compound; symmetry; system; theory; remark; result; measured
PdSe; P63/mmc; -; GGA-PBEsol; -; "length of lattice vector a 3.826 Å; cell length c 5.641 Å; crystallographic density Dx 8.610 g/cm^3; mean nearest-neighbour (NN) spacing 2.621 Å; minimum interatomic distance 2.621 Å"; PdSe (P42/m): density 7.8 g/cm³
silica; No. 182; neutral V_O (site 1 of 2), O-rich environment, 36 atoms per supercell; SevenNet-0+D3(BJ) (machine-learned potential); doubtful: the cell's symmetry or starting geometry may have kept it from a lower structure; E_f 5.20 eV; -
delta1-molybdenum mononitride; -; (11-20) surface plane, 7.1 Å thick film; GGA-PBEsol; -; surface energy per unit area 2.31 J/m²; -
CdHg5Se3S3; Pm; -; GGA-PBE; -; "crystallographic density Dx 7.012 g/cm^3; mean nearest-neighbour (NN) spacing 2.623 Å; length of lattice vector a 7.491 Å; cell length b 4.325 Å; cell length c 10.59 Å; angle between the a and c axes of the conventional cell 90.09 deg"; -
carbon; -; As_C in a sheet, 1 of 32 replaced; DFT-LDA; doubtful; workfunction 4.58 eV; -
CoNi3Si8; No. 47; -; DFT-LDA; -; "length of lattice vector a 3.767 Å; cell length b 5.327 Å; cell length c 7.531 Å"; -
ZrNiSi2; No. 31; -; PET-OMat-S (machine-learned potential); -; ΔHf -0.63 eV per atom; -
SnCr2SiSe6; -; sheet; HSE; -; total magnetic moment per atom 0.60 μ_B/atom; -
HfTi2TaSi8; Pm; neutral Si vacancy (site 2 of 8), 24-atom cell; r²SCAN; -; "mean outward NN displacement Δr around the defect -0.053 Å; maximum displacement of a host atom from its unrelaxed position 0.338 Å"; -
paraelectric lithium tantalate; -; -; SevenNet-l3i5 (machine-learned potential); -; ΔHf -2.70 eV per atom; LiTaO3 (rhombohedral, R3c): formation enthalpy -1416 kJ/mol (powder, 298 K, oxide melt solution calorimetry with thermochemical cycle)
lithium magnesium nitride; No. 62; (001) surface plane, 10.0 Å thick film; GGA-PBE; -; ionisation energy 2.88 eV; -
Sn2GeTe6; -; sheet; DFT-LDA; -; ΔHf 0.05 eV per atom; -
Mg2SnO4; Pbam; -; GGA-PBE; -; calculated band gap 2.99 eV; -
palladium ditelluride; No. 205; (001) surface plane, 16.9 Å thick film; GGA-PBE; -; "mean nearest-neighbour (NN) spacing 2.741 Å; film thickness t from the outermost nuclear positions 15.28 Å; minimum interatomic distance 2.727 Å"; -
TiMoAl6; No. 12; (010) surface plane, 9.5 Å thick film; r2SCAN+D3(BJ)-ATM; doubtful: it includes the strain energy of another functional's geometry; surface energy per unit area 2.20 J/m²; -
HfNbCN; No. 160; (11-20) surface plane, 6.4 Å thick film; GGA-PBE; -; workfunction 3.59 eV; -
Mg3Cd; P63/mmc; (10-11) surface, 11.0 Å film; LDA (VWN); doubtful: it includes the strain energy of another functional's geometry; surface energy per unit area 0.89 J/m²; -
GeSi7; No. 160; Ga_Ge, 1 of 4 replaced; DFT-LDA; -; calculated energy gap between occupied and unoccupied states 0.000 eV; -
NaScHgCd; No. 99; -; revPBE; -; "DOS near EF (about ±0.2 eV) 0.716 states/eV per atom; Fermi velocity averaged over the Fermi surface 3.998 10⁵ m/s"; -
WMoSi4; No. 12; (100) surface plane, 8.1 Å thick film; GGA-PBE; -; DOS near EF (about ±0.2 eV) 0.542 states/eV per atom; -
NiAu; C2/m; -; GGA-PBEsol; -; calculated band gap 0.00 eV; -
WTiO4; No. 44; -; PET-OMat-S (machine-learned potential); -; frequency of the lowest Γ-point optical mode (negative values denote imaginary frequencies) 109.4 1/cm; -
rock salt titanium nitride; No. 225; -; DFT-LDA; -; length of lattice vector a 4.174 Å; a = 4.25 Å (rock-salt, annealed at 1700 C)
Sr2MnSnO6; P-3m1; -; AM05+U; -; volume 14.2 A^3/atom; -